Cd3Te2Cl2 in P42/nmc; G0W0 with spin-orbit coupling; calculated band gap 2.12 eV
monoclinic Cs2SiSe3 in #12; PBEsol; calculated band gap 2.13 eV
monoclinic NaPO3 in #15; HSE06; calculated minimum direct band gap 7.06 eV
orthorhombic CrTa11Ge24 in #21; PBEsol; maximum atomic magnetic moment μ_max 0.94 Bohr magnetons; magnetization 0.00 T; magnitude of the spin polarization at the Fermi level 0.00 %; E(lowest non-FM order) − E(FM) -5 meV per magnetic atom
monoclinic Al8Ga8Mg7EuO32 in #5; r2SCAN; density 4.81 g cm⁻³; energy above the convex hull of competing phases 62 meV per atom; atomization energy per atom 5.58 eV/atom
HfSn2O6 in Pbcn; r²SCAN+rVV10; heat of formation -2.56 eV/atom
MoPt2-type Pt2W; PBEsol; average formation energy E_f for a vacancy set 2.17 eV
trigonal MoSe2 in #157; r²SCAN+rVV10; net magnetization 0.00 μB/atom
Zr17MoO18 in P-62m; r2SCAN; calculated band gap 0.00 eV
monoclinic Au2TbLa2As4 in #12, neutral Tb vacancy, Tb-rich chemical potentials; LDA; formation enthalpy 6.21 eV
tetragonal MnZrGe in #139; r2SCAN; maximum atomic magnetic moment μ_max 3.63 Bohr magnetons; magnetization 0.00 T; magnitude of the spin polarization at the Fermi level 0.00 %; E(lowest non-FM order) − E(FM) -44 meV per magnetic atom
zinc-blende ZnS (110) surface; r2SCAN; ionization potential (IP) 6.31 eV [experiment: ionisation energy 7.5 eV ((110) face, photoemission)]
Er5Pd2Cu2 in I4/mmm, (109) surface; r2SCAN; surface energy per unit area 1.18 J m⁻²
monoclinic TiCu2Cs2GeO6 (10-2) surface in #11; HSE06, as a correction to r²SCAN+rVV10 (remark: about 0.3 eV more on a face of like energy); IP (HSE06) 5.05 eV; E_vac − E_CBM (HSE06, most stable face) 1.52 eV
tetragonal Al2In2LiSb3Te2 in #119; r²SCAN+rVV10; V/N 31.4 Å³ per atom
tetragonal CsBO2 in #92; r²SCAN+rVV10 (remark: with most of the surface rearranged); elongation of the equilibrium morphology 1; weighted surface energy γ̄ (Wulff shape) 0.42 J m⁻²
cubic FeAgRb2F6 in #225; r²SCAN+U; density 4.58 g cm⁻³; energy above the convex hull of competing phases -13 meV per atom
tetragonal VNb2O3 (001) surface in #123; r2SCAN; surface energy per unit area 1.84 J m⁻²
Li2TiSiO5 in P4/nmm; HSE06; calculated band gap 5.25 eV
B-Nb2O5 in #15; r2SCAN; B0 122 GPa
orthorhombic Nb2SnInS4 (010) surface in #25; r²SCAN+rVV10; surface energy per unit area 0.55 J m⁻²
MnRhPdIn in P21/m; r2SCAN; heat of formation -0.56 eV/atom
rhombohedral Zr2Li2O3 in #166; r2SCAN; net magnetization 0.00 μB/atom
cubic CrAl3Ac4O12 in #229; r2SCAN; direction-averaged CLTE at 300 K (full QHA with r2SCAN) 9.7 ppm/K; r²SCAN fraction of the positive part of CTE(300 K) compensated by modes with γi < 0 0.00 %